Computed values

HfTiO4 [I4_1/a, tetragonal]
functional: SevenNet-0 (machine-learned potential)
energy of formation: -3.31 eV/atom
observed: HfTiO4 (orthorhombic alpha-PbO2 type, disordered, Pbcn): formation enthalpy -2034 kJ/mol, or -3.513 eV/atom (powder, 298 K, oxide-melt solution calorimetry with tabulated oxide enthalpies)

Ag9InSb2 [P-6m2, hexagonal]
functional: DFT-PBE
energy of formation: 0.10 eV/atom

full-Heusler MnNi2Ge
functional: PET-OMat-S (machine-learned potential)
energy of formation: -0.24 eV/atom

Ga3Al2N3As2 [R3m, rhombohedral]
functional: AM05
energy of formation: -0.35 eV/atom